Computed values

Task: estimate the GGA-PBEsol result for the iron vanadium indium nitride FeV2InN (space group P4/mmm, #123).
Answer: density 7.834 g/cm³, mean distance to the nearest neighbour 2.124 Å, lattice constant a 3.948 Å, lattice constant c 3.898 Å and mean distance from the V site to its 2 nearest neighbours 1.974 Å

Q: What does PET-MAD-S 1.6 (machine-learned potential) give for Bi1 Ge2 Sb1 Te5 (space group P1, #1)?
A: The volume is 32.9 Å³ per atom.

Q: What does PET-MAD-S 1.6 (machine-learned potential) give for ScInAl2N4 (space group P4/mmm)?
A: The energy of formation is -1.04 eV per atom.

Task: estimate the r²SCAN result for C3 Ir1 N1 P2 Sr3 (space group Pm, #6).
Answer: computed band gap 0.29 eV

Q: What does GGA-PBEsol give for intermetallic Ba4PtNi (space group C2/m, #12) (remark: without LO-TO splitting)?
A: The top optical phonon is 111 cm⁻¹.

Q: What does GGA-PBEsol give for Al3 N1 O7 (space group R3m, #160)?
A: The lowest optical phonon at the zone centre (negative if imaginary) is -128.1 cm⁻¹, the mean electronic relative permittivity is 3.123, the long-wavelength refractive index (mean over directions) is 1.767 and the birefringence (extraordinary less ordinary index) is -0.085.

Q: What does r²SCAN give for the titanium vanadium oxide TiVO4 (space group Pmmm, #47) (remark: doubtful: it includes the strain energy of another functional's geometry)?
A: The energy relative to the I41md order is 4.883 meV/atom.

Task: estimate the HSE result for BaNb2O6 (space group Pmma) (-1.2% biaxial strain in the (001) plane).
Answer: computed smallest direct gap 3.881 eV
Experiment gives unstrained BaNb2O6 (C2221) a band gap of 3.84 eV (powder, diffuse reflectance).